{"formula": "ordered Rb1.5K0.5ZnPb", "sg": "Pm", "case": "-2.25% equibiaxial strain in (001), other strain components zero", "xc": "WC", "calculated minimum vertical band gap [eV]": 0.368}
{"formula": "delafossite LaCuO2", "sg": "R-3m", "case": "+3% biaxial strain in the (11-20) plane", "xc": "HSE06", "calculated minimum vertical band gap [eV]": 4.042, "strain-induced change in total energy [meV atom⁻¹]": 19.54, "average in-plane normal stress (+ tensile, − compressive) [GPa]": 5.616}
{"formula": "ordered Y3Sc0.5In0.5N4", "sg": "P2/m", "case": "+0.8% [100] uniaxial strain", "xc": "r²SCAN", "calculated minimum vertical band gap [eV]": 0.902}
{"formula": "Ba4AgYO6", "sg": "Cmcm", "case": "at 20 gigapascals", "xc": "B3LYP", "calculated minimum vertical band gap [eV]": 2.801}
{"formula": "Cu2InBS4", "sg": "I-4", "xc": "evGW0@r²SCAN", "calculated minimum vertical band gap [eV]": 1.992}
{"formula": "C2H6Cd", "sg": "P21/c", "case": "at 0.5 gigapascals", "xc": "HSE06+D3", "calculated minimum vertical band gap [eV]": 4.972}
{"formula": "C28H24N2O4S4", "sg": "P-1", "case": "at 1.5 GPa", "xc": "HSE06+D3(BJ)", "remark": "doubtful: the cell isn't fully relaxed", "calculated minimum vertical band gap [eV]": 1.911}
{"formula": "Hf3TiSe8", "sg": "R-3m", "xc": "r²SCAN+D3(BJ)", "calculated minimum vertical band gap [eV]": 0.318}
{"formula": "C7H6N2", "sg": "P21", "case": "at 2 gigapascals", "xc": "sX-LDA", "calculated minimum vertical band gap [eV]": 3.980}
{"formula": "RbLiCuAs", "sg": "P21/m", "case": "under biaxial strain of +3% in the (001) plane", "xc": "GW (G₀W₀@HSE06)", "calculated minimum vertical band gap [eV]": 1.735}
{"formula": "In2Ga4SeS5", "sg": "Cm", "case": "+5.4% shear strain between [010] and [100]", "xc": "HSE06+D3(BJ)", "calculated minimum vertical band gap [eV]": 1.954}
{"formula": "Ba6SnO8", "sg": "Fm-3m", "xc": "LDA", "calculated minimum vertical band gap [eV]": 1.714}
{"formula": "Ba4O2TeSe", "sg": "Amm2", "case": "lattice parameters set to Sr4O2TeSe values", "xc": "HSE06", "calculated minimum vertical band gap [eV]": 2.430, "median optical transition energy [eV]": 7.013}
{"formula": "nitrogen", "sg": "Immm", "case": "at 4.5 gigapascals", "xc": "r²SCANh", "calculated minimum vertical band gap [eV]": 8.641, "median optical transition energy [eV]": 12.51, "expt.": "N2 (Pa-3): optical gap 8.5 eV (film, 6 K, VUV absorption)"}
{"formula": "Na3VTe4", "sg": "P-43m", "xc": "B1WC", "calculated minimum vertical band gap [eV]": 2.208}
{"formula": "ordered PbMg0.5Zn0.5Se2", "sg": "Pm", "case": "lattice parameters set to Pb2CdZnSe4 values", "xc": "LDA", "calculated minimum vertical band gap [eV]": 1.677}
{"formula": "yttrium orthosilicate", "sg": "Pnma", "xc": "SCAN0", "calculated minimum vertical band gap [eV]": 7.109, "expt.": "Y2SiO5 (C2/c): optical gap 6.69 eV (8 K)"}
{"formula": "C6H9BrN2S2", "sg": "C2/c", "xc": "HSE06+D3", "calculated minimum vertical band gap [eV]": 3.432}
{"formula": "Ag2SnTiTe4", "sg": "Fmm2", "xc": "HSE06", "calculated minimum vertical band gap [eV]": 0.690, "hole conductivity effective mass (directional harmonic mean) [m₀]": 0.216}
{"formula": "rhombohedral antimony telluride", "sg": "R-3m", "xc": "LAK", "calculated minimum vertical band gap [eV]": 0.216}
{"formula": "Ba2AsBr", "sg": "R-3m", "xc": "AM05", "calculated minimum vertical band gap [eV]": 1.237}
{"formula": "ordered Sn0.5Ge0.5Bi2Te4", "sg": "Cm", "case": "+3% [010] uniaxial strain", "xc": "rev-vdW-DF2", "calculated minimum vertical band gap [eV]": 0.229}
{"formula": "C10H14O4Pt", "sg": "P-1", "case": "under biaxial strain of -1% in the (001) plane", "xc": "r²SCAN0", "calculated minimum vertical band gap [eV]": 4.543}
{"formula": "CsHgGaF6", "sg": "P312", "case": "+3% shear strain between [11-20] and [1-100]", "xc": "SCAN0", "calculated minimum vertical band gap [eV]": 6.220}